Simulation summary

ZnBeSi<sub>2</sub>N<sub>4</sub> [#7]
functional: r²SCAN with the gap of HSE06, with independent particles
193 nm k value of the film: 0.04
n (film, λ = 193 nm): 2.62

Pd<sub>5</sub>Si [#12]
functional: r²SCAN, with independent particles
365 nm k value of the film: 2.52
n (film, λ = 365 nm): 1.73

CuPdSbS3 [P212121]
functional: HSE06
calculated minimum direct band gap: 1.34 eV
calculated E<sub>g</sub>^SOC: 1.31 eV

LiNiSnO<sub>4</sub> [#74]
functional: r²SCAN+U
calculated minimum direct band gap: 0.85 eV
calculated E<sub>g</sub>^SOC: 0.54 eV

MgHg<sub>2</sub>Se<sub>3</sub> [#44], (100) slab
functional: r²SCAN+rVV10
γ<sub>surf</sub>: 0.4 J/m^2

BaLaCuTe<sub>3</sub> [#62]
functional: perturbation theory (r²SCAN)
clamped-ion permittivity ε<sub>∞</sub> used for AMSET transport calculations: 7.6

O3-NaTiO<sub>2</sub>
functional: r²SCAN+U
calculated electronic band gap: 1.4 eV

Sc<sub>3</sub>MgIn<sub>4</sub> [#139]
functional: r²SCAN+rVV10
G: 45 GPa
modulus of elasticity: 112 GPa

Sc<sub>2</sub>Au [#62]
functional: r2SCAN
G: 36 GPa
modulus of elasticity: 95 GPa

FeSbS [#14]
functional: r²SCAN+rVV10
lattice thermal conductivity κ<sub>a</sub> at room temperature from r2SCAN BTE calculations: 19.28 W m-1 K-1
lattice thermal conductivity along the b axis at room temperature (BTE, r2SCAN): 16.81 W m-1 K-1
phonon thermal conductivity along the c axis at room temperature from r2SCAN Boltzmann transport calculations: 19.46 W m-1 K-1
phonon mean free path at 50% cumulative lattice thermal conductivity at room temperature (BTE, r2SCAN): 135.1 nm
lattice contribution to the thermal conductivity at room temperature (directional average, single isotope per element, r2SCAN + BTE): 18.37 W m-1 K-1
relative weight of four-phonon processes in the scattering of heat-conducting phonons at room temperature (r2SCAN Boltzmann transport): 1.6 %

SrTiV<sub>3</sub>O<sub>10</sub> [#2]
functional: r²SCAN+U
calculated density: 3.80 g/cm3
signed distance to the hull of all other phases (positive above): 27 meV/atom

AgIn3P2Se2 [P-4m2]
functional: r²SCAN+rVV10
net spin moment: 0.0 μB per atom

spinel Sn<sub>3</sub>N<sub>4</sub> [#227], (310) slab
functional: r2SCAN
remark: may be polar
γ<sub>surf</sub>: 2.0 J/m^2

Rb2Sb4O11 [C2/m], (20-1) surface
functional: r2SCAN
γ<sub>surf</sub>: 0.8 J/m^2

ordered Ga<sub>0.75</sub>Al<sub>0.25</sub>P [#215]
functional: r2SCAN
electronic contribution to the dielectric constant from r2SCAN: 8.83

KSn [I41/acd], temperature: 600, carriers: holes, doping: 19
functional: r2SCAN
AMSET hole mobility along the second-best axis at 600 K: 6 cm²/(V s)
relative contribution of polar optical phonons to hole scattering in the pure crystal at 600 K: 98 %
inverse hole lifetime due to polar phonons in the impurity-free crystal at 600 K: 219.9 per ps
hole mobility at p = 10¹⁹ cm⁻³ and 600 K (AMSET): 5 cm²/(V s)
AMSET-predicted p-type electrical conductivity at a carrier density of 10¹⁹ cm⁻³ and T = 600 K: 9 S/cm
peak thermoelectric power factor (PF) for holes along the most favorable axis calculated with AMSET at 600 K: 3.9 μW/(cm K²)

Sc<sub>3</sub>InS<sub>6</sub> [#146]
functional: r²SCAN+rVV10, averaged at 300 K
⟨m<sub>h</sub>*⟩: 0.86 m_e

ordered ZnSe<sub>0.25</sub>S<sub>0.75</sub> [#215]
functional: HSE06
E<sub>form</sub>: -0.9 eV atom⁻¹

MgIn<sub>2</sub>GeN<sub>4</sub> [#31]
functional: G0W0@r²SCAN
calculated E<sub>g</sub>,dir − E<sub>g</sub> (G0W0, no excitonic effects): 0.00 eV

LiAlSe2 [Pna21]
functional: derived from AMSET without the carriers' screening of phonons (r²SCAN's bands fitted to HSE06's, with spin-orbit coupling), and from the phonons' Boltzmann equation (r²SCAN)
maximum n-type thermoelectric figure of merit at 600 K (κ<sub>L</sub> scaled from 300 K): 0.083

PtTe [#166]
functional: vdW-DF3-opt2
average volume per atom: 23 Å3/atom
lab value: volume 22.65 Å³/atom (diffraction)

Hf<sub>3</sub>TaFe<sub>4</sub> [#123]
functional: OFR2
E<sub>form</sub>: -0.3 eV atom⁻¹

Ho<sub>5</sub>S<sub>7</sub> [#12], (101) slab
functional: r2SCAN
electron work function: 3.9 eV

BiRu<sub>2</sub>O<sub>7</sub> [#24]
functional: r²SCAN+DMFT at 600 K, paramagnetic, with an assumed rate for phonons
electrical resistivity at 600 K from dynamical mean-field theory: 177 μΩ·cm
Seebeck coefficient S at T = 600 K from dynamical mean-field theory: -0.4 μV K⁻¹

ScGa(BO<sub>3</sub>)<sub>2</sub> [#148]
functional: Boltzmann equation in r²SCAN
proportion of κ<sub>L</sub> due to wave-like phonon tunnelling at room temperature (Boltzmann equation, r2SCAN): 2.41 %
max-to-min anisotropy ratio of the phonon thermal conductivity at room temperature from r²SCAN BTE calculations: 1.19
r2SCAN phonon thermal conductivity κ<sub>ph</sub> in the direction of poorest heat conduction at room temperature: 12.73 W m-1 K-1
mean relative phonon linewidth at room temperature (BTE, r2SCAN): 1.14 %
r2SCAN BTE lattice thermal conductivity at room temperature, averaged over x, y and z: 14.37 W m-1 K-1

ScTi<sub>2</sub>O<sub>5</sub> [#15]
functional: PBEsol
B<sub>0</sub>: 194 GPa

Zr<sub>6</sub>Co<sub>2</sub>N [#14]
functional: r2SCAN
calculated density: 6.95 g/cm3
signed distance to the hull of all other phases (positive above): 40 meV/atom
cohesion energy: 5.93 eV atom⁻¹
density of states at the Fermi level: 0.74 per eV per atom

α-quartz GeO2 [P3121]
functional: r²SCAN+rVV10
B<sub>0</sub>: 44 GPa
lab value: bulk modulus 39.1 GPa (α-quartz)

Li2Cr(CO3)(PO4) [P21]
functional: r²SCAN+U
net spin moment: 0.0 μB per atom

SrW<sub>2</sub>O<sub>6</sub> [#12]
functional: r2SCAN
lattice thermal conductivity κ<sub>a</sub> at room temperature from r2SCAN BTE calculations: 7.57 W m-1 K-1
lattice thermal conductivity along the b axis at room temperature (BTE, r2SCAN): 7.35 W m-1 K-1
phonon thermal conductivity along the c axis at room temperature from r2SCAN Boltzmann transport calculations: 3.77 W m-1 K-1
phonon mean free path at 50% cumulative lattice thermal conductivity at room temperature (BTE, r2SCAN): 23.1 nm
lattice contribution to the thermal conductivity at room temperature (directional average, single isotope per element, r2SCAN + BTE): 6.25 W m-1 K-1
relative weight of four-phonon processes in the scattering of heat-conducting phonons at room temperature (r2SCAN Boltzmann transport): 4.8 %

La<sub>4</sub>Bi<sub>2</sub>O [#139]
functional: r²SCAN+rVV10, with independent particles
193 nm k value of the film: 1.78
n (film, λ = 193 nm): 1.09

KNa<sub>2</sub>GaO<sub>3</sub> [#62], (110) slab
functional: r2SCAN
ionization energy: 4.1 eV